Computed values

When Ti<sub>5</sub>Si<sub>3</sub> in #140 is calculated with r2SCAN, the bulk modulus is 141 GPa. When Ti5Si3 (P63/mcm) is measured, the bulk modulus is 140 GPa (single crystal, Hill average of elastic constants measured by resonance).

We ran r2SCAN on Be<sub>8</sub>MgC<sub>3</sub>N<sub>2</sub> in #119 and found that its bulk modulus is 188 GPa.

We ran r2SCAN+rVV10 on LiSnBr3 in R3c and found that its bulk modulus is 16 GPa.

We ran r2SCAN on Mn<sub>3</sub>Ba<sub>3</sub>O<sub>7</sub> in #9 and found that its bulk modulus is 86 GPa.

We ran r2SCAN on KClO<sub>3</sub> in #217 and found that its bulk modulus is 21 GPa.

We ran r2SCAN on pyrochlore Zr<sub>2</sub>La<sub>2</sub>O<sub>7</sub> and found that its bulk modulus is 170 GPa. Experimentally, it has a bulk modulus of 168 GPa (powder, synchrotron XRD in a diamond anvil cell).

We ran r2SCAN+U on FeCmO3 in R3c and found that its bulk modulus is 156 GPa.

When Be<sub>37</sub>Si<sub>5</sub>P<sub>26</sub> in #21 is calculated with r2SCAN, the bulk modulus is 94 GPa.

When PaRbN<sub>2</sub> in #166 is calculated with r2SCAN, the bulk modulus is 97 GPa.

When LiH in #216 is calculated with r2SCAN+rVV10, the bulk modulus is 27 GPa. When LiH (Fm-3m) is measured, the bulk modulus is 32.35 GPa (single crystal, 298 K, 7Li isotope, adiabatic).

We ran r2SCAN on Ni<sub>4</sub>MgY in #216 and found that its bulk modulus is 134 GPa.

We ran r2SCAN on GaBe<sub>2</sub>Cu<sub>2</sub>Co<sub>2</sub>Mn in #123 and found that its bulk modulus is 160 GPa.

We ran r2SCAN on LiB<sub>2</sub>CN in #62 and found that its bulk modulus is 247 GPa.

When Cu<sub>2</sub>P<sub>2</sub>O<sub>7</sub> in #2 is calculated with r2SCAN+rVV10, the bulk modulus is 74 GPa.

When Ba3SrMg2Ir2O12 in Pn-3m is calculated with r2SCAN, the bulk modulus is 136 GPa.

When VMg<sub>5</sub>O<sub>6</sub> in #123 is calculated with r2SCAN+U, the bulk modulus is 170 GPa.

We ran r2SCAN on Be6AsP3 in I41md and found that its bulk modulus is 93 GPa.

When VBi<sub>2</sub>NaO<sub>6</sub> in #9 is calculated with r2SCAN+rVV10, the bulk modulus is 54 GPa.

When Sr2V2O5 in Ama2 is calculated with r2SCAN+U, the bulk modulus is 127 GPa.

When Fe<sub>4</sub>Li<sub>3</sub>As<sub>3</sub>P in #99 is calculated with r2SCAN, the bulk modulus is 48 GPa.

When K2VO(SeO4)2 in Cc is calculated with r2SCAN, the bulk modulus is 47 GPa.

When ZrSrNSF in #129 is calculated with r2SCAN, the bulk modulus is 82 GPa.

We ran r2SCAN on Co<sub>2</sub>Si in #140 and found that its bulk modulus is 208 GPa.

When CrTeI in #92 is calculated with r2SCAN+rVV10, the bulk modulus is 31 GPa.